Calculated properties

compound	space group	expt.	theory	ε(0)
MnNb2O6	Pbcn	static permittivity = 20.9 (ceramic, at 6.8 GHz)	HSE	23.3
mullite-type BiMn₂O₅	-	-	GGA-PBE	31.4
NdAlO₃ perovskite	R3̄c	static permittivity = 22.3 (perovskite, at microwave frequency)	r2SCAN0	21.7
DyFeO₃	Pnma	static permittivity = 24.2 (along b, 2 K, LCR meter at 27 kHz)	r2SCAN+D3, with HSE06's ε∞	27.2